BiSiTe3 (space group R-3) by HSE06 → calculated E_g^dir 1.24 eV, calculated E_g (with SOC) 0.40 eV [lab value: band gap 0.25 eV (infrared absorption edge)]
Ba4LaAsS4 (space group I4/m) by HSE06+D3 → calculated E_g^dir 1.41 eV, calculated E_g (with SOC) 1.39 eV, density ρ 4.82 g/cc, E_hull (compound itself excluded from the hull) 62 meV/atom
RbAgZrSeS2 (space group Cmcm) by r2SCAN → calculated E_g^dir 0.80 eV
LiY2SbO6 (space group P21/c) by HSE06 → calculated E_g^dir 6.22 eV